Calculated properties

Formula & Space group & Case & Theory & Remark & Result & measured \\
\hline
Ir$_2$Co$_3$AgNi$_2$Al$_8$ & Amm2 & using the Ir$_2$AgPt$_3$Ni$_2$Al$_8$ cell parameters & DFT (r2SCAN) & - & density of states within about 0.4 eV of the Fermi level 0.310 states/eV per atom; spin polarisation near the Fermi level 14.04 %; largest spin moment on one atom 1.365 μB & - \\
U$_2$RhTl$_8$ & P4/mmm & - & OFR2 & - & density of states within about 0.4 eV of the Fermi level 1.036 states/eV per atom; spin polarisation near the Fermi level 48.42 %; largest spin moment on one atom 2.141 μB & - \\
Ti2Nb2WRu3 & P4mm & P4mm order with 17% unlike pairs & HSE12s & - & density of states within about 0.4 eV of the Fermi level 0.376 states/eV per atom & - \\
Magnéli phase W$_{10}$O$_{29}$ & - & - & DFT-PBEsol & - & density of states within about 0.4 eV of the Fermi level 0.117 states/eV per atom & - \\
Zr$_4$PtIn$_2$Ga & I4mm & - & DFT-PBEsol & - & density of states within about 0.4 eV of the Fermi level 0.703 states/eV per atom; shear modulus (Hill average) 52.28 GPa; Young's modulus (Hill average) 136.5 GPa; energy relative to the I4/mmm order 0.538 meV/atom; Poisson's ratio (Hill average) 0.305; longitudinal speed of sound in a polycrystal 4.528 km/s & - \\
Ni$_2$Se$_3$S & C2/m & +1.5% equibiaxial strain in (010), other strain components zero & DFT (LDA) & - & density of states within about 0.4 eV of the Fermi level 0.495 states/eV per atom & - \\
Pb2Si11C & Imm2 & - & v2-sregTM & - & density of states within about 0.4 eV of the Fermi level 0.183 states/eV per atom & - \\
Ca$_2$RuO$_4$ & Cmce & external pressure of 8 GPa & BLYP & - & density of states within about 0.4 eV of the Fermi level 0.374 states/eV per atom; spin polarisation near the Fermi level -11.26 %; largest spin moment on one atom 0.722 μB & Ca2RuO4 (Pbca): ordered moment 1.3 μB (for Ru, by neutron diffraction, on a powder) \\
Ir5Co7 & P3m1 & - & hybrid DFT (HSE06) & not the ground state & density of states within about 0.4 eV of the Fermi level 0.446 states/eV per atom; spin polarisation near the Fermi level -20.54 %; largest spin moment on one atom 2.321 μB & - \\
Sc8Fe3RuPd4 & I4/mmm & at 12 GPa & TM & - & density of states within about 0.4 eV of the Fermi level 0.337 states/eV per atom & - \\
InGaB$_2$P$_4$ & C2 & Amm2-type ordering & DFT-PBEsol & - & density of states within about 0.4 eV of the Fermi level 0.044 states/eV per atom & - \\
CoPt$_2$Ni$_3$Si$_6$ & P4mm & - & TPSS & - & density of states within about 0.4 eV of the Fermi level 0.284 states/eV per atom & - \\